Calculated properties

ordered Mg0.6Zn0.4O in No. 12, (010) plane strained biaxially by -0.75%
functional: HSE06
V/N: 9.4 Å^3/atom

Gd3RbS6Tl2 in No. 12
functional: HSE06
theoretical band gap: 2.42 eV

HgTi in No. 51, keeping the TiAu lattice
functional: PBEsol
min. optical phonon freq. at Γ (imag. as negative): 74.23 cm⁻¹

Rb2CaThS4 in P2/m
functional: r2SCAN+rVV10
reciprocal of the direction-averaged inverse hole effective mass: 1.213 mₑ

WC-type VN in P-6m2
functional: PBEsol
elastic modulus C33: 953.4 GPa
elastic modulus C44: 296.8 GPa
largest normal-mode wavenumber at the simulation cell's Brillouin-zone center: 687.7 cm⁻¹
VRH Poisson's ratio: 0.193
longitudinal wave velocity of the polycrystalline aggregate: 10.68 km/s
speed of sound (shear waves, polycrystal): 6.593 km/s
experiment: VN (Fm-3m): Poisson's ratio 0.256 (film, VRH average of measured elastic constants)

C2NiY in No. 38
functional: PBEsol+DMFT
largest screened d-shell local moment in the paramagnetic phase: 0.034 Bohr magnetons
maximum instantaneous local moment of a d shell: 1.058 Bohr magnetons
mass enhancement m*/m: 1.072

In4GaPSb4 in R3m
functional: PBEsol
V/N: 31.7 Å^3/atom

Co2GaHf in No. 123, (001) plane strained biaxially by -3%
functional: LAK
average DOS within approximately ±0.2 eV of the Fermi level: 0.455 states/eV per atom
avg. Fermi velocity vF: 3.957 10⁵ m/s